HSE06+D3 run on cubic Ni1 Sc1 in Pm-3m finished: formation energy from the elements = -0.5 eV per atom [observed: formation enthalpy -89.4 kJ/mol (powder, direct synthesis calorimetry)]
revPBE+D3 run on AuI in P42/ncm finished: formation energy from the elements = 0.1 eV per atom [observed: formation enthalpy 0 eV/atom (powder, 298.15 K, evaluated thermochemical table)]
r2SCANh run on Tl2CdSnSe4 in I-42m finished: formation energy from the elements = -0.6 eV per atom
revPBE run on wurtzite CdS in P6_3mc finished: formation energy from the elements = -0.6 eV per atom [observed: formation enthalpy -161.9 kJ/mol, or -0.839 eV/atom (greenockite, 298.15 K)]
PBE run on tetragonal Heusler Rh2FeSn finished: formation energy from the elements = -0.3 eV per atom
revPBE+D3 run on C15 ZrMo2 in Fd-3m finished: formation energy from the elements = -0.1 eV per atom [observed: formation enthalpy -17.4 kJ/mol (powder, high-temperature direct synthesis calorimetry)]
r2SCAN+D3 run on orthorhombic O18 Pb2 Se5 V3 in Pnma finished: formation energy from the elements = -1.5 eV per atom
revTPSS run on chalcopyrite TlCuSe2 finished: formation energy from the elements = -0.1 eV per atom [observed: formation enthalpy -98 kJ/mol (at 298 K, by electromotive force measurements)]
vdW-DF-cx run on α-Na2IrO3 finished: formation energy from the elements = -1.3 eV per atom
r2SCAN run on rhombohedral Pt1 Te1 in R-3m finished: formation energy from the elements = -0.4 eV per atom
vdW-DF2 run on monoclinic Bi1 O8 Se2 V1 in P2_1/c finished: formation energy from the elements = -1.5 eV per atom
BEEF-vdW run on hexagonal B4 W1 in P6_3/mmc finished: formation energy from the elements = -0.2 eV per atom
MS2 run on Ni2Si in Pnma finished: formation energy from the elements = -0.4 eV per atom [observed: formation enthalpy -34.1 kcal/mol (orthorhombic, 298 K)]
r2SCANh run on C14 YOs2 in P63/mmc finished: formation energy from the elements = -0.3 eV per atom [observed: formation enthalpy -74.4 kJ/mol (powder, direct synthesis calorimetry at 1473 K)]
MS2 run on rhombohedral Ge1 O4 Zn2 in R-3 finished: formation energy from the elements = -1.6 eV per atom
vdW-DF-cx run on Co2MnGe in Fm-3m finished: formation energy from the elements = -0.3 eV per atom [observed: formation enthalpy -127 kJ/mol, or -0.328 eV per atom (give or take 0.031, at 298 K, by direct synthesis calorimetry)]
B3LYP run on rhombohedral H3 In1 O3 in R-3 finished: formation energy from the elements = -1.3 eV per atom [observed: H3 In1 O3 (Im-3): formation enthalpy -895 kJ/mol (298 K)]
PBEsol run on rutile-type MgH2 finished: formation energy from the elements = -0.2 eV per atom [observed: formation enthalpy -76.1 kJ/mol (298 K)]
rev-vdW-DF2 run on TiCoSn in F-43m finished: formation energy from the elements = -0.3 eV per atom
MS2 run on corundum-type V2O3 in R-3c finished: formation energy from the elements = -2.6 eV per atom [observed: formation enthalpy -296 kcal/mol (298 K)]
r2SCAN+D3 run on CdCl2-type CoCl2 (remark: D3 may have made this false) finished: formation energy from the elements = -1.1 eV per atom [observed: formation enthalpy -77.8 kcal/mol, or -1.12 eV/atom (298 K)]
revPBE run on Pb3BiV3O12 in Cc finished: formation energy from the elements = -1.9 eV per atom
optB86b-vdW run on titanite-type CaSi2O5 in C2/c finished: formation energy from the elements = -3.0 eV per atom [observed: CaSi2O5 (P-1): formation enthalpy -2483 kJ/mol, or -3.217 eV per atom (by high-temperature oxide melt calorimetry)]
BEEF-vdW run on Ni2VGa in Fm-3m finished: formation energy from the elements = -0.3 eV per atom